C6H4N4S3 (P21/c): calculated and measured properties

Volume: calculated: r2SCAN+rVV10 13.04 Å³/atom | expt.: 13.61 Å³/atom (150 K, diffraction)